DFT results

Formula & Symmetry & System & Theory & Remark & Result & measured \\
\hline
MgPb$_{3}$SnTe$_{5}$ & R3m & R3m order with 7% unlike pairs & MACE-MPA-0 (machine-learned potential) & - & energy relative to the R3m ordering with 29% unlike pairs 4.946 meV per atom & - \\
HgMnTe$_{2}$ & P3m1 & on the lattice of HgZnTe2 & LDA & - & net spin moment 1.2 Bohr magnetons per atom & - \\
CoRuNiSi$_{6}$ & P3m1 & - & SCAN & doubtful: it includes the strain energy of another functional's geometry & heat of formation -0.4 eV/atom & - \\
Y$_{2}$PbSi & Amm2 & on the lattice of Y2SiGe & r2SCAN+SOC & - & density of states within about 0.2 eV of the Fermi energy 0.415 states/eV per atom; Fermi velocity averaged over the Fermi surface 5.256 10⁵ m/s & - \\
Cu$_{2}$CdSiS$_{4}$ & Ama2 & - & LDA & doubtful: it includes the strain energy of another functional's geometry & heat of formation -0.5 eV/atom & - \\
YAlCO & R-3m & -2.4% uniaxial strain along [11-20] & AM05 & - & calculated minimum direct band gap 0.974 eV & - \\
ordered In$_{0.6}$Al$_{0.4}$P$_{0.2}$Sb$_{0.8}$ & Cm & +3% shear strain between [010] and [001] & HSE06 & - & calculated minimum direct band gap 0.809 eV; strain-induced change in total energy 2.207 meV per atom; tangential stress 0.776 GPa & - \\
V2Nb2S5Se3 & Pm & - & HSE06+D3(BJ) & - & calculated band gap 0.0 eV & - \\
LaGaTeSe & Pm & - & PET-MAD-S 1.6 (machine-learned potential) & - & frequency of the lowest Γ-point optical mode (negative values denote imaginary frequencies) 49.23 cm^-1 & - \\
orthorhombic-I ZrO$_{2}$ & - & +4.5% shear strain between [010] and [001] & rigid-ion Morse (force field) & - & strain-induced change in total energy 11.34 meV per atom; tangential stress 7.081 GPa & - \\
Ge7Si2C3 & P3m1 & - & WC & - & density of states within about 0.4 eV of the Fermi energy 0.173 states/eV per atom & - \\
Be2CuAlTe4 & I-42m & - & r2SCAN & - & bulk modulus B 58 GPa & - \\
C6H3I2NO3 & P-1 & - & r2SCAN+D3(BJ) & - & hole effective mass (harmonic mean over directions) 1.334 m_e & - \\
Pd$_{3}$Au$_{2}$In$_{2}$ & C2/m & - & PET-OMat-S (machine-learned potential) & without LO-TO splitting & ω$_{max}$(Γ) 163 cm^-1 & - \\
Hg$_{2}$Zn$_{5}$Se$_{7}$ & I$\bar{4}$m2 & - & HSE12s+SOC & - & calculated minimum direct band gap 1.157 eV; hole effective mass (harmonic mean over directions) 0.294 m_e & - \\
SrTaSbO6 & P312 & - & MACE-MPA-0 (machine-learned potential) & - & second-order elastic constant C$_{44}$ 30.21 GPa; polycrystalline Poisson's ratio ν (Hill average) 0.285; polycrystalline longitudinal sound velocity 4.794 km s⁻¹; transverse elastic wave velocity in the polycrystal 2.631 km s⁻¹; θ$_{D}$ from elastic constants 353.4 K & - \\
Nb$_{2}$TaV$_{2}$Al & C2/m & +3% shear strain between [001] and [010] & r2SCAN & - & density of states within about 0.2 eV of the Fermi energy 0.921 states/eV per atom; strain-induced change in total energy 3.207 meV per atom; tangential stress 2.126 GPa & - \\
Mg2Y6N & Fm-3m & -1.6% biaxial strain in the (001) plane & TASK & - & density of states within about 0.2 eV of the Fermi energy 0.537 states/eV per atom & - \\
SnBr$_{2}$ & P$\bar{3}$m1 & - & BEEF-vdW & - & Hill-averaged shear modulus G$_{H}$ 5.83 GPa; E$_{Hill}$ 15.11 GPa; second-order elastic constant C$_{11}$ 28.26 GPa; second-order elastic constant C$_{12}$ 9.18 GPa; second-order elastic constant C$_{13}$ 7.33 GPa & - \\
TaP & Fm$\bar{3}$m & - & LDA & - & volume 15 Å³/atom & - \\
FeRu$_{3}$ & I4/mmm & - & PBEsol & not the ground state & net spin moment 0.2 Bohr magnetons per atom & - \\
EuNi$_{4}$Sb$_{2}$ & I4/mcm & - & PBEsol & without LO-TO splitting & ω$_{max}$(Γ) 270 cm^-1 & - \\
rhombohedral graphite (C) & R-3m & -0.75% uniaxial strain along [11-20] & LDA & - & volume 8 Å³/atom & unstrained C (R-3m): volume = 8.74 Å³/atom (diffraction) \\
CrV$_{2}$CN$_{2}$ & Fmmm & - & PBEsol & - & heat of formation -0.8 eV/atom & - \\
inverse trirutile WV$_{2}$O$_{6}$ & - & +0.75% uniaxial strain along [100] & r2SCAN & - & c-axis lattice parameter 8.854 Å; crystallographic density D$_{x}$ 6.685 g/cm³; nearest-neighbor distance averaged over all atoms 1.937 Å; shortest bond length from O to its first coordination sphere 1.928 Å; first-shell O bond distance (max.) 2.014 Å; mean transverse normal strain -0.286 % & unstrained WV2O6 (P42/mnm): density = 6560 kg/m³; unstrained WV2O6 (trirutile, P42/mnm): a = 4.629, c = 8.912 Å (X-ray powder diffraction) \\
Ba$_{6}$NiCu & P$\bar{3}$1c & - & BEEF-vdW & - & density of states within about 0.4 eV of the Fermi energy 1.019 states/eV per atom & - \\
CaFeNiSi2 & I-4m2 & -3% biaxial strain in the (001) plane & HSE06 & - & calculated band gap 0.0 eV & - \\
ZnSnP14 & Pnma & +3% uniaxial strain along [010], other dimensions held & PBEsol & - & strain-induced change in total energy 9.019 meV per atom; σ (uniaxial, tension positive) 4.823 GPa & - \\
SnSiTe3 & P-31m & -0.75% biaxial strain in the (0001) plane & rev-vdW-DF2 & - & volume 31 Å³/atom & - \\
YPd$_{5}$S & P4/mmm & - & r2SCAN & - & volume 17 Å³/atom & - \\
Ag$_{2}$FeV$_{3}$O$_{10}$ & Pm & - & PBE+U & - & heat of formation -1.8 eV/atom & - \\
Lu$_{2}$FeO$_{4}$ & I4/mmm & on the lattice of La2FeO4 & PBEsol+DMFT & - & calculated band gap 0.0 eV & - \\